DFT-LDA run on Ge4SSe2Te (space group Pm) (remark: doubtful: it includes the strain energy of another functional's geometry) finished: E_f = -0.18 eV atom⁻¹
DFT-LDA run on Ge1 S6 Si1 W1 (space group No. 3) (remark: doubtful: it includes the strain energy of another functional's geometry) finished: E_f = -0.20 eV atom⁻¹
r2SCAN+rVV10 run on GeSnO2 (space group P4mm) finished: E_f = -1.26 eV atom⁻¹
r2SCAN+rVV10 run on LiTaO3 (space group Pnma) (remark: doubtful: it includes the strain energy of another functional's geometry) finished: E_f = -2.91 eV atom⁻¹; vs observed: LiTaO3 (rhombohedral, R3c): formation enthalpy -1416 kJ/mol (powder, 298 K, oxide melt solution calorimetry with thermochemical cycle)
rSCAN run on Ag1 Al1 Te2 (space group No. 164) (remark: doubtful: it includes the strain energy of another functional's geometry) finished: E_f = -0.25 eV atom⁻¹
DFT (PBEsol) run on N5 Sc4 Y1 (space group No. 166) finished: E_f = -2.02 eV atom⁻¹
PET-MAD-S 1.6 (machine-learned potential) run on Au1 Ga3 La1 (space group No. 119) finished: E_f = -0.71 eV atom⁻¹
r2SCAN meta-GGA run on LiBiO3 (space group R-3) finished: E_f = -1.29 eV atom⁻¹